{"formula": "Ba₂UMnS₆", "sg": "Fm-3m", "case": "+1.5% strain along the [110] axis, no transverse cell relaxation", "xc": "HISS", "theoretical VBM–CBM gap [eV]": 1.16}
{"formula": "AgCN", "sg": "P6mm", "xc": "rev-vdW-DF2", "lowest optical phonon frequency at Γ (imaginary shown as negative) [cm-1]": 161.0, "photon energy at which the absorption coefficient reaches 10 μm⁻¹ [eV]": 2.544, "589 nm reflectivity [%]": 18.09, "n at 589 nm": 2.480, "imaginary refractive index (589 nm)": 0.001, "n at 193 nm": 2.006, "measured": "AgCN (R3m): refractive index = 1.685 (at 589 nm, in the basal plane, 298 K)"}
{"formula": "Hg2CdTe3", "sg": "I4/mmm", "xc": "DFT-LDA", "remark": "doubtful: it includes the strain energy of another functional's geometry", "ΔHf [eV atom⁻¹]": -0.11}
{"formula": "Zr₂SOH₂Br₂", "sg": "Pm", "xc": "r2SCAN+D3(BJ)", "ΔHf [eV atom⁻¹]": -1.73}
{"formula": "LaGd₅IrSe₂", "sg": "Amm2", "xc": "HSE06 hybrid DFT", "total magnetic moment per atom [μB per atom]": 4.31}
{"formula": "Cs6GaBAs4", "sg": "C2", "xc": "vdW-DF-C09", "remark": "doubtful", "harmonic mean of the directional hole effective masses [m_e]": 1.978}
{"formula": "C5H5Cl3Ti", "sg": "P21/m", "case": "at 1.5 GPa", "xc": "HSE06+D3(BJ)", "remark": "doubtful", "harmonic mean of the directional hole effective masses [m_e]": 3.346}
{"formula": "wurtzite GaAs", "sg": "P6₃mc", "xc": "GFN1-xTB (tight binding)", "average volume per atom [Å³ per atom]": 24.1, "measured": "GaAs (F-43m): volume = 22.59 Å³/atom (diffraction)"}
{"formula": "2H-InAs", "case": "+3% axial strain in the [0001] direction", "xc": "r2SCAN meta-GGA", "ΔE vs. the undeformed cell [meV atom⁻¹]": 7.741, "stress along the uniaxial loading direction (positive for tension) [GPa]": 2.909}
{"formula": "AlBiSe", "sg": "Pnma", "case": "lattice parameters set to AlBiTe values", "xc": "GW (G0W0 from HSE06)", "remark": "doubtful", "imaginary refractive index (589 nm)": 0.080}
{"formula": "Na₂InBiI₆", "sg": "R3", "case": "-1% isotropic strain within the (0001) plane", "xc": "mBEEF", "electron band mass [m_e]": 0.78}
{"formula": "KCuSe", "sg": "P6₃/mmc", "xc": "DFT (PBEsol)", "average volume per atom [Å³ per atom]": 23.6, "measured": "volume = 24.06 Å³/atom (diffraction)"}
{"formula": "Mo₁₀CuRhAl₄", "sg": "I-42m", "xc": "SevenNet-0 (machine-learned potential)", "average volume per atom [Å³ per atom]": 15.2}
{"formula": "L12 TiAl₃", "case": "+0.75% isotropic strain within the (001) plane", "xc": "rSCAN", "theoretical VBM–CBM gap [eV]": 0.00, "measured": "unstrained TiAl3 (phase not stated): band gap = 0 eV (metallic, no gap)"}
{"formula": "FeCo2Ir2ZnGa2", "sg": "P4mm", "xc": "HISS", "remark": "doubtful", "average volume per atom [Å³ per atom]": 13.2}
{"formula": "Sc₃Sn", "sg": "Pm-3m", "case": "lattice parameters set to Ti₃Sn values", "xc": "r2SCAN meta-GGA", "density of states within about 0.2 eV of the Fermi energy [states/eV per atom]": 1.499, "⟨vF⟩ [10⁵ m/s]": 2.257, "isotropic shear modulus μ (Hill approximation) [GPa]": 52.09, "aggregate Young's modulus Y (VRH) [GPa]": 140.4, "single-crystal elastic constant C11 [GPa]": 185.9, "single-crystal elastic constant C12 [GPa]": 137.0}
{"formula": "ZrCu₄Cd", "sg": "F-43m", "xc": "r2SCAN meta-GGA", "Hill-averaged Poisson ratio": 0.293, "longitudinal sound speed in the polycrystalline material [km s⁻¹]": 5.129, "shear sound speed (polycrystalline) [km s⁻¹]": 2.777, "elastic-constant Debye temperature TD [K]": 380.2}
{"formula": "Lu₂GeSe", "sg": "R-3m", "xc": "DFT (PBEsol)", "elastic-constant Debye temperature TD [K]": 263.5}
{"formula": "Nb₅VRhNi", "sg": "Pmm2", "xc": "r2SCAN meta-GGA", "ΔHf [eV atom⁻¹]": -0.18}
{"formula": "beta-Mn₂V₂O₇", "sg": "C2/m", "case": "-2.4% isotropic strain within the (001) plane", "xc": "HSE06 hybrid DFT", "remark": "without LO-TO splitting", "ω_max(Γ) [cm-1]": 932}
{"formula": "LiRhSe₂", "sg": "R-3m", "xc": "r2SCAN meta-GGA", "theoretical direct gap Eg,dir [eV]": 1.064}
{"formula": "Ag₄In₄Se₅S₃", "sg": "P1", "case": "+1% isotropic strain within the (001) plane", "xc": "PET-OMat-S (machine-learned potential)", "average volume per atom [Å³ per atom]": 27.8}
{"formula": "In2Sb4O8BrCl", "sg": "I4/mmm", "xc": "r2SCAN meta-GGA", "ΔHf [eV atom⁻¹]": -1.52}
{"formula": "beta-Y₂Si₂O₇", "case": "P = 3 GPa", "xc": "HSE06 hybrid DFT", "theoretical VBM–CBM gap [eV]": 6.69}